Calculated properties

When VTi2S2Se4 in P3m1, No. 156 (-0.75% uniaxial strain along [1-100]) is calculated with PBE+D3(BJ), the mean atomic volume is 19.0 Å³ per atom.

When RuBiO3 in P4mm, No. 99 is calculated with DFT-PBEsol, the lattice parameter a is 4.037 Å, the lattice parameter c is 3.849 Å, the D_calc is 9.479 g/cm^3 and the mean nearest-neighbor separation is 2.058 Å.

When alpha-germanium monotelluride (-1% biaxial strain in the (11-20) plane) is calculated with SevenNet-0 (machine-learned potential) (remark: without LO-TO splitting), the highest Γ-point phonon frequency is 124 cm⁻¹. As measured, unstrained GeTe (rhombohedral, R3m) has a highest zone-centre phonon of 122 cm⁻¹ (A1 mode, Raman).

We ran DFT-PBEsol on MnTe in P63/mmc (+3% biaxial strain in the (11-20) plane) and found that its magnetic moment is 0.00 μB/atom.

When Ta3Hf3BC5 in Cm, No. 8 (-0.8% biaxial strain in the (001) plane) is calculated with DFT-PBEsol, the DOS near EF (about ±0.4 eV) is 0.268 states/eV per atom, the strain energy is 2.805 meV per atom and the mean biaxial stress (tension positive) is -4.947 GPa.

We ran DFT (LDA) on YTiO3 in P3m1, No. 156 (at 10 GPa) and found that its computed band gap Eg is 0.00 eV. Experimentally, YTiO3 (phase not stated) at ambient pressure has a band gap of 1.0 eV (Mott insulating phase, approximate).

When ordered GeS0.5Se0.5 in Pmn21, No. 31 is calculated with rVV10, the lattice parameter a is 3.834 Å, the lattice parameter b is 10.99 Å, the lattice parameter c is 4.478 Å, the D_calc is 4.511 g/cm^3, the mean nearest-neighbor separation is 2.540 Å and the shortest bond length from Ge to its first coordination sphere is 2.475 Å.

When ZrLi4CO6 in C2, No. 5 is calculated with DFT (r2SCAN), the conduction-band effective mass is 1.51 m0.

We ran LAK on zinc germanium dinitride (ZnGeN2) in P3m1, No. 156 (+2.25% biaxial strain in the (0001) plane) and found that its mean atomic volume is 12.5 Å³ per atom. As measured, unstrained ZnGeN2 (Pna21) has a volume of 11.40 Å³/atom (diffraction).

We ran DFT (LDA) on LiPtSi in F-43m, No. 216 (+3% biaxial strain in the (001) plane) and found that its DOS near EF (about ±0.2 eV) is 0.436 states/eV per atom, its average vF is 8.252 10⁵ m/s, its strain energy is 9.329 meV per atom and its mean biaxial stress (tension positive) is 3.427 GPa.

We ran BLYP on an atomically thin sheet of ordered FeS0.5Te0.5 (+1.2% uniaxial strain in its plane, at right angles to a shortest lattice vector) (remark: doubtful) and found that its computed band gap Eg is 0.00 eV.

When cubic titania in Fm-3m, No. 225 is calculated with DFT (LDA), the computed band gap Eg is 1.06 eV. Experimentally, TiO2 (phase not stated) has a band gap of 3.12 eV (300 K).